Measurements on Bi2O2Se (I4/mmm) find an electron mass of 0.17 m_e (tetragonal anti-ThCr2Si2 type, single crystal, in the basal plane, Shubnikov-de Haas).
Task: estimate the DFT (PBE) result for Bi2O2Se [I4/mmm, tetragonal].
Answer: electron effective mass m* 0.17 m0

Q: What does DFT (PBEsol) give for MgCdSe2 [P3m1, trigonal]?
A: The electron effective mass m* is 0.12 m0.

Q: What does PBE+D3(BJ) give for 2H-SnS2 (ε_biax = +1.5% in the (0001) plane)?
A: The electron effective mass m* is 0.39 m0.

Task: estimate the DFT (PBEsol) result for antifluorite Li2Te.
Answer: electron effective mass m* 0.35 m0

Q: What does DFT (PBEsol) give for BeCdZnTe3 [P3m1, trigonal]?
A: The electron effective mass m* is 0.11 m0.

Q: What does DFT (PBEsol) give for Ca2PBr [R-3m, rhombohedral]?
A: The electron effective mass m* is 0.44 m0.

Task: estimate the DFT-LDA result for ScIn2AlN4 [Cmmm, orthorhombic].
Answer: electron effective mass m* 0.25 m0

Task: estimate the WC result for CaAl2C2 [P-3m1].
Answer: electron effective mass m* 0.38 m0